Ba2Mg4Au2ZnCd [P4mm]
functional: r2SCAN+rVV10
remark: doubtful
density of states within about 0.4 eV of the Fermi energy: 0.559 states/eV per atom

Mn6ZrGe6 [P6/mmm, hexagonal], parallel spins
functional: DFT-PBEsol
density of states within about 0.4 eV of the Fermi energy: 0.587 states/eV per atom
maximum site-projected spin moment: 1.962 μ_B
measured: Mn6ZrGe6 (P6/mmm): ordered moment = 2.06 μB (for Mn, 300 K, neutron powder diffraction)

ZrV4Se10 [P-3m1]
functional: r2SCAN+rVV10
density of states within about 0.4 eV of the Fermi energy: 0.563 states/eV per atom
spin polarization near EF: 76.74 %
maximum site-projected spin moment: 1.383 μ_B

Sn2Cu4Sr [I4/mcm, tetragonal]
functional: PBEsol+D3
density of states within about 0.4 eV of the Fermi energy: 0.286 states/eV per atom

Ti3AlC2 [P63/mmc], +1.5% shear strain between [1-100] and [0001]
functional: HSE03
density of states within about 0.4 eV of the Fermi energy: 0.244 states/eV per atom
strain energy: 1.202 meV per atom
shearing stress: 2.041 GPa

Cd5FeZr6 [Immm, orthorhombic], at a pressure of 4 GPa
functional: OFR2
density of states within about 0.4 eV of the Fermi energy: 0.743 states/eV per atom

Ru4Co2NiAl7 [C2/m]
functional: DFT-r2SCAN
density of states within about 0.4 eV of the Fermi energy: 0.364 states/eV per atom

CuLa4O7 [C2/m, monoclinic], at a pressure of 10 GPa
functional: DFT-r2SCAN
density of states within about 0.4 eV of the Fermi energy: 0.059 states/eV per atom

NiVAs [Pnma, orthorhombic], +3% uniaxial strain parallel to [100]
functional: DFT (LDA)
density of states within about 0.4 eV of the Fermi energy: 0.722 states/eV per atom

ordered Ga1.5Al1.5N2P [P3m1, trigonal], -4.5% uniaxial strain parallel to [11-20]
functional: DFT-PBEsol
density of states within about 0.4 eV of the Fermi energy: 0.105 states/eV per atom
strain energy: 17.04 meV per atom
uniaxial stress σ (positive in tension): -9.337 GPa

GaPdCa [P21/c, monoclinic]
functional: DFT-r2SCAN
density of states within about 0.4 eV of the Fermi energy: 0.383 states/eV per atom

Sn9CuAg2 [C2/m, monoclinic]
functional: DFT-PBEsol
density of states within about 0.4 eV of the Fermi energy: 0.457 states/eV per atom

Ti5As3 [P63/mcm]
functional: SOGGA
density of states within about 0.4 eV of the Fermi energy: 0.903 states/eV per atom

AlPt2 [Pnma, orthorhombic], (100) plane strained biaxially by +0.5%
functional: DFT-PBEsol
density of states within about 0.4 eV of the Fermi energy: 0.372 states/eV per atom
strain energy: 0.777 meV per atom
avg. in-plane stress (+ = tension): 1.802 GPa

ordered Hf0.5Ti0.5ZrO [P1, triclinic], at a pressure of 3 GPa
functional: HSE03
density of states within about 0.4 eV of the Fermi energy: 0.267 states/eV per atom

FeP [I4/mmm]
functional: DFT-PBEsol
density of states within about 0.4 eV of the Fermi energy: 1.185 states/eV per atom
maximum site-projected spin moment: 1.648 μ_B
measured: FeP (MnP-type orthorhombic, helimagnetic, Pnma): ordered moment = 0.46 μB (for Fe, neutron diffraction)